Simulation summary

Compound  Space group  expt.  Functional  Result
Fe2Ga  P6_3/mmc  -  r2SCAN  lightness (L*) 78; CIELAB red-green coordinate a* -1; CIE 1976 b* coordinate 3; metric chroma C*ab 3
Bi2SSc2Sr2  I4/mmm  -  r2SCAN+rVV10  imaginary dielectric function ε2 (interband only) at 0.5 eV 25; imaginary dielectric function ε2 (interband only) at 0.75 eV 10; imaginary dielectric function ε2 (interband only) at 1 eV 6.5; imaginary dielectric function ε2 (interband only) at 1.25 eV 4.0; imaginary dielectric function ε2 (interband only) at 1.5 eV 4.4; imaginary dielectric function ε2 (interband only) at 2 eV 9.2
NbAu8  I4/mmm  -  r2SCAN  average Bader volume per Nb atom 14.1 Å³; average Bader volume per Au atom 18.2 Å³
Ba2CoLa2O12W2  R-3m  -  r2SCAN+U  cell volume per atom 13.4 A^3/atom
MoNi14Al  P4/mmm  -  r2SCAN + spin-orbit coupling  orbital moment μL of Mo for spins parallel to the c axis -0.003 Bohr magnetons; orbital moment per Mo atom (M ∥ a) -0.005 Bohr magnetons
CdCoPu2O8  Cmmm  -  r2SCAN+U  ΔEf -2.29 eV/atom
calcite-type sodium nitrate  -  C11 = 56.81 GPa (ultrasonic), C12 = 18.9 GPa (nitratine, single crystal, 298 K), C13 = 17.96 GPa (ultrasonic), C33 = 37.4 GPa (soda niter, single crystal, 298 K), C44 = 11.3 GPa (nitratine, single crystal, 298 K)  r2SCAN  elastic stiffness constant C11 69.7 GPa; elastic stiffness constant C12 24.1 GPa; elastic stiffness constant C13 20.9 GPa; elastic stiffness constant C33 36.6 GPa; elastic stiffness constant C44 16.7 GPa; elastic stiffness constant C14 11.2 GPa
FGe4Na5Nd4O16  I-4  -  r2SCAN  average Bader volume per Na atom 9.1 Å³; average Bader volume per Nd atom 15.9 Å³; average Bader volume per Ge atom 7.9 Å³; average Bader volume per O atom 16.2 Å³; average Bader volume per F atom 12.6 Å³
SrCa2SnN  P4/mmm  -  r2SCAN+rVV10  magnitude of e²qQ/h at the N site 0.131 MHz; highest N NQR frequency 0.098 MHz
CaF6V  P-1  -  r2SCAN+U  average Bader volume per Ca atom 12.1 Å³; average Bader volume per V atom 6.4 Å³; average Bader volume per F atom 16.4 Å³
Ni5P2Pd  Immm  -  r2SCAN  EFG Vzz (P) -3.64 ×10²¹ V/m²; ηQ(P) 0.94
Ni2TaZr  Amm2  -  r2SCAN  lightness (L*) 77; CIELAB red-green coordinate a* 0.00; CIE 1976 b* coordinate 0.00; metric chroma C*ab 0.00